With PET-MAD-S 1.6 (machine-learned potential), we obtain for Na3PSe4 (space group Pmn21) (on the lattice of Ag3PSe4) a bulk modulus of 25 GPa. With SevenNet-l3i5 (machine-learned potential), we obtain for PdNi4Ag (space group F-43m, #216) a bulk modulus of 202 GPa. With r2SCAN meta-GGA, we obtain for Ti3Ga3Al2 (space group Pmmm, #47) a bulk modulus of 118 GPa. Calculations on YSc3O6 (space group R-3, #148) with r2SCAN meta-GGA yield a bulk modulus of 145 GPa. Calculations on CaAuIn3 (space group I4mm) with r2SCAN meta-GGA yield a bulk modulus of 58 GPa. With DFT-LDA, we obtain for ordered Hg0.5Zn0.5S (space group P63mc, #186) a bulk modulus of 73 GPa. Calculations on HfB12 (space group Fm-3m, #225) with DFT (PBEsol) yield a bulk modulus of 244 GPa. Calculations on TaPd6Zn (space group P4/mmm, #123) with PET-OMat-S (machine-learned potential) yield a bulk modulus of 171 GPa. With r2SCAN meta-GGA, we obtain for PdIn (space group Pm-3m) a bulk modulus of 132 GPa. Calculations on RhCoZnAl (space group F-43m, #216) with vdW-DF3-opt1 yield a bulk modulus of 195 GPa. With MACE-MPA-0 (machine-learned potential), we obtain for InAl5As3Bi3 (space group P3m1) (on the lattice of InAl5As3Sb3) a bulk modulus of 67 GPa. With PET-OMat-S (machine-learned potential), we obtain for Y3In4Al2 (space group C2/m, #12) a bulk modulus of 63 GPa. Calculations on Au2GaSb2 (space group Cmc21, #36) with r2SCAN meta-GGA yield a bulk modulus of 67 GPa. As measured, TaSi2 (P6422) has a bulk modulus of 192.5 GPa (295 K, resonant ultrasound spectroscopy). Calculations on C40 TaSi2 (space group P6422) with PET-OMat-S (machine-learned potential) yield a bulk modulus of 180 GPa. Calculations on Ta2Nb4As3Bi3 (space group Cm, #8) with PET-OMAD-S (machine-learned potential) yield a bulk modulus of 139 GPa. Calculations on Hf3Co2Cu3 (space group P-62m, #189) with SevenNet-0 (machine-learned potential) (remark: doubtful: it relaxed to a cell whose proportions differ from the given one's by over 8%) yield a bulk modulus of 111 GPa. Calculations on Ti3Cu4SiGe (space group P-62m) with PET-OMAD-S (machine-learned potential) yield a bulk modulus of 144 GPa. With MACE-MPA-0 (machine-learned potential), we obtain for TiIrCoCu (space group F-43m) (on the lattice of TiIrCoAl) a bulk modulus of 166 GPa. With DFT (PBEsol), we obtain for Mn2Hf2CSi2 (space group I4/mmm, #139) a bulk modulus of 200 GPa. Experiment gives MgY (Pm-3m) a bulk modulus of 42 GPa (Voigt average from measured stiffnesses). Calculations on B2 MgY (space group Pm-3m, #221) with DFT (PBEsol) yield a bulk modulus of 43 GPa. Calculations on Ti2RuNiBi2 (space group I-42d) with DFT (PBEsol) yield a bulk modulus of 132 GPa. Calculations on Hf3Pt5 (space group Pbam, #55) with r2SCAN meta-GGA yield a bulk modulus of 208 GPa. Calculations on BaMg2LaNi (space group P4/mmm) with SevenNet-l3i5 (machine-learned potential) yield a bulk modulus of 33 GPa. Calculations on MnRh5Cu2 (space group I4/mmm, #139) with PET-OMat-S (machine-learned potential) yield a bulk modulus of 170 GPa.